Simulation summary

La2Pd2GeAs (#187), at a pressure of 2 GPa / rVV10 / computed band gap: 0.00 eV
wurtzite mercury sulfide / r2SCAN+D3(BJ) (remark: without LO-TO splitting) / highest zone-center phonon: 290 cm-1 [measured: HgS (P3121): highest zone-centre phonon = 342 cm⁻¹ (Raman and infrared spectroscopy)]